Calculated properties

Formula  Symmetry  Case  Theory  Remark  Result  lab value
ZrV₃Si₈ (zirconium vanadium silicide)  C222  lattice fixed to that of ZrTi₃Si₈  DFT (PBEsol)  -  D(E) averaged from about 0.4 eV below to about 0.4 eV above EF 0.465 states/eV per atom  -
Bi2Se  P-3m1  -  PBE+D3(BJ)  doubtful  D(E) averaged from about 0.4 eV below to about 0.4 eV above EF 0.434 states/eV per atom  -
Sr₂HfPbO₆ (strontium hafnium lead oxide)  P4/mmm  -  DFT (PBE)  doubtful: it includes the strain energy of another functional's geometry  ΔHf -2.46 eV atom⁻¹  -
Ta5Nb5Si6  I-4  -  MACE-MPA-0 (machine-learned potential)  -  Hill shear modulus 133.7 GPa; VRH-averaged elastic modulus E 342.2 GPa; elastic stiffness coefficient c11 460.3 GPa; elastic stiffness coefficient c12 140.0 GPa; elastic stiffness coefficient c13 187.0 GPa; elastic stiffness coefficient c33 381.3 GPa  -
Al₈P₂N₃Sb₃  P3m1  -  SCAN  doubtful: it includes the strain energy of another functional's geometry  ΔHf -0.38 eV atom⁻¹  -
CdMg₂PAs  P3m1  +1.2% equibiaxial strain in (0001)  DFT (PBE)  -  lowest Γ-point phonon frequency excluding acoustic modes (imaginary reported as negative) 102.8 cm-1  -
Ti₃WSi₂Ge₂  Pm  -2.4% equibiaxial strain in (001)  DFT (PBEsol)  doubtful: the average over energy may be far from the value at the Fermi level itself, and can even change the other way  D(E) averaged from about 0.2 eV below to about 0.2 eV above EF 0.475 states/eV per atom  -
CaHBr  P4/nmm  +2% equibiaxial strain in (001)  GW (G0W0@PBE)  -  calculated band gap 5.99 eV  -
NbWS3Te  P3m1  -  PBE+D3(BJ)  -  average volume per atom 19.5 Å3/atom  -
A-type La₂O₃  -  -  DFT (PBEsol)  without LO-TO splitting  maximum zone-center phonon frequency (no LO-TO splitting) 438 cm-1  highest zone-centre phonon = 408 cm⁻¹ (single crystal, Raman spectroscopy)
Ba₃ZrRu₂O₉ (barium zirconium ruthenium oxide)  P6₃/mmc  (0001) biaxial strain, ε∥ = -3.6%, ε⊥ = 0  PET-OMAD-S (machine-learned potential)  -  strain-induced change in total energy 38.38 meV atom⁻¹; average in-plane normal stress (+ tensile, − compressive) -13.71 GPa  -
FeNi₂Cl₆ (iron nickel chloride)  -  atomically thin sheet  DFT (PBEsol)  -  total magnetic moment per atom 0.89 μ_B/atom  -
Hf₄Ni₃P₈ (hafnium nickel phosphide)  P4̄m2  -  DFT (PBEsol)  doubtful: it includes the strain energy of another functional's geometry  ΔHf -1.00 eV atom⁻¹  -
Ti₄V₃N₇ (titanium vanadium nitride)  C2/m  -1% uniaxial deformation along [100]  DFT (r2SCAN)  -  a-axis lattice constant 9.655 angstrom; unit-cell edge length b 2.957 angstrom; cell parameter along the c axis 8.997 angstrom; ρ_calc 5.743 g/cm3; average nearest-neighbor distance 2.054 angstrom; minimum distance from N to its nearest neighbors 2.018 angstrom  -
Ba2BiTaO6  R-3  -1% biaxial strain in the (0001) plane  DFT (PBE)  -  strain-induced change in total energy 2.283 meV atom⁻¹; average in-plane normal stress (+ tensile, − compressive) -2.155 GPa  -
MgCdZn₂O₄ (magnesium cadmium zinc oxide)  Amm2  -  DFT (LDA)  doubtful: it includes the strain energy of another functional's geometry  ΔHf -1.79 eV atom⁻¹  -